Computed values

Compound, Symmetry, Case, Method, Remark, Result, measured
NbSe2, -, "sheet, -1.5% biaxial strain in its plane", GFN1-xTB (tight binding), without LO-TO splitting, highest zone-center phonon frequency 278 cm-1, -
Zr3TiPt4Si4, Pm, +2% biaxial strain in the (001) plane, r2SCAN, -, "energy relative to the unstrained cell 13.23 meV/atom; mean in-plane stress, positive in tension 6.480 GPa", -
MoS2, -, "freestanding sheet, isotropic in-plane strain of +1%", PBEsol, -, mean distance to the nearest neighbour 2.398 Å; height between the outermost atoms 3.098 Å; shortest distance from Mo to its first shell of neighbours 2.398 Å; longest distance from Mo to its first shell of neighbours 2.398 Å, -
wurtzite CdSe, P63mc, -, LDA, -, volume 27.3 Å³/atom, volume = 28.05 Å³/atom (diffraction)